Simulation summary

crystal  symmetry  system  theory  remark  result  experimental value
Sr$_{2}$CaF$_{6}$  Immm  -  PBEsol  -  static dielectric constant 8  -
Mg5ZnS6  P4/mmm  -  MACE-MPA-0 (machine-learned potential)  -  bulk elastic modulus 72 GPa  -
A15 trichromium silicide  -  -2% biaxial strain parallel to (110)  r2SCAN  -  cell volume per atom 11 Å^3/atom  unstrained Cr3Si (Pm-3n): volume = 11.81 Å³/atom (diffraction)
Ge$_{2}$SbScTe$_{5}$  P3m1  +3.6% biaxial strain parallel to (0001)  rVV10  -  unit-cell parameter a 4.420 Å; lattice parameter c 16.69 Å; density ρ 5.586 g/cm³; mean NN distance 2.992 Å; shortest center-to-vertex distance in the Te coordination polyhedron 2.951 Å; distance from tellurium to the furthest atom in its first coordination sphere 3.214 Å  -
WC-type vanadium(III) nitride  -  uniaxial [1$\bar{1}$00] strain of +1%  SevenNet-l3i5 (machine-learned potential)  -  lowest ω$_{opt}$(Γ) (< 0 if imaginary) 449.9 cm-1  -
HgGeN$_{2}$  P$\bar{6}$m2  -  vdW-DF  doubtful  electronic DOS g(E$_{F}$) 0.813 states/eV per atom; average v$_{F}$ 2.670 10⁵ m/s  -
TiMoN$_{2}$  P$\bar{6}$  -  PBE  -  formation energy per atom -0.9 eV per atom  -
Pb$_{4}$C$_{3}$Ge  P$\bar{4}$m2  (001) in-plane biaxial strain of +3%, no out-of-plane cell relaxation  PBEsol  doubtful  density of electronic states g(E) within roughly 0.2 eV on either side of the Fermi level 0.185 states/eV per atom; strain energy 17.32 meV atom⁻¹  -
NiAs-type PtSn  -  -  LAK  -  density of electronic states g(E) within roughly 0.2 eV on either side of the Fermi level 0.335 states/eV per atom; average v$_{F}$ 10.86 10⁵ m/s  -
KBi$_{2}$  Fd$\bar{3}$m  -  TPSS  -  cell volume per atom 37 Å^3/atom  -
As$_{3}$Sb  Pm  uniaxial [001] strain of +0.8%  PBEsol+D3(BJ)  -  cell volume per atom 23 Å^3/atom  -
ordered MoS$_{0.5}$Se$_{1.5}$  P3m1  -  rev-vdW-DF2  -  cell volume per atom 20 Å^3/atom  -
SbBN$_{2}$  R3m  -2.4% biaxial strain parallel to (0001)  PBEsol  doubtful  strain energy 20.97 meV atom⁻¹  -
ordered Sc$_{0.4}$In$_{0.2}$Ga$_{0.4}$N  Immm  at a pressure of 6 GPa  PET-MAD-S 1.6 (machine-learned potential)  -  cell volume per atom 11 Å^3/atom  -
ordered Ge$_{1.5}$Sn$_{1.5}$N$_{4}$  P$\bar{6}$  -  MACE-MPA-0 (machine-learned potential)  without LO-TO splitting  maximum zone-center phonon frequency (no LO-TO splitting) 729 cm-1  -
Hf$_{4}$CoIr$_{3}$Sb$_{4}$  P$\bar{4}$3m  +3% [111] uniaxial strain, lateral dimensions fixed  r2SCAN  -  effective mass of electrons 1.76 m0  -
Ru$_{3}$CoAl$_{6}$  P3m1  -  PBE  -  density of electronic states g(E) within roughly 0.2 eV on either side of the Fermi level 0.506 states/eV per atom  -
CuGaSeTe  I2$_{1}$2$_{1}$2$_{1}$  +2% biaxial strain parallel to (001)  revPBE  -  cell volume per atom 27 Å^3/atom  -
Al$_{2}$NP  R3m  uniaxial [1$\bar{1}$00] strain of +1%  PBEsol  -  lowest ω$_{opt}$(Γ) (< 0 if imaginary) 146.4 cm-1  -
La2MnAlO6  P4/mmm  at 8 GPa  r2SCAN  -  magnetization M 0.4 Bohr magnetons per atom  -
SnSi$_{5}$C$_{6}$  R3  -0.8% biaxial strain parallel to (0001)  PBEsol  -  unit-cell parameter a 5.422 Å; lattice parameter c 15.56 Å; density ρ 4.164 g/cm³; mean NN distance 1.895 Å; shortest center-to-vertex distance in the Sn coordination polyhedron 2.104 Å; distance from tin to the furthest atom in its first coordination sphere 2.105 Å  -
TaWGe$_{2}$Si$_{2}$  C2  -  PBEsol  -  calculated electronic band gap 0.0 eV  -
BeCd$_{2}$S$_{2}$Se  P3m1  -  PET-OMat-S (machine-learned potential)  -  C44 19.48 GPa; Poisson's ratio ν$_{H}$ in the Hill approximation 0.329; longitudinal sound speed in the polycrystalline material 4.365 km s⁻¹; transverse elastic wave velocity in the polycrystal 2.202 km s⁻¹; Debye temperature Θ$_{D}$ from the average sound velocity 257.9 K  -
In3GaN4  Pm  -  r2SCAN+SOC  -  cell volume per atom 14 Å^3/atom  -